First-principles data

| formula | symmetry | method | remark | ΔHf [eV per atom] | experimental value |
|---|---|---|---|---|---|
| HfTi4CN4 | Imm2, no. 44 | DFT (LDA) | doubtful: it includes the strain energy of another functional's geometry | -1.9 | - |
| YScN2 | P4/mmm, no. 123 | DFT-PBEsol | - | -1.9 | - |
| RuGe | F-43m, no. 216 | DFT-PBEsol | - | 0.6 | - |
| B2 AlRu | Pm-3m | PW91 | - | -0.7 | formation enthalpy = -124.1 kJ/mol, or -0.6431 eV/atom (powder, direct synthesis calorimetry) |
| Ta2PtNiSi4 | Pm | DFT-PBEsol | - | -0.5 | - |
| SnGe2SiO8 | Immm, no. 71 | DFT-PBEsol | - | -2.0 | - |
| CoCd | P-6m2 | MACE-MPA-0 (machine-learned potential) | - | 0.4 | - |
| ScNbVMo | Pm, no. 6 | PET-OMAD-S (machine-learned potential) | - | 0.1 | - |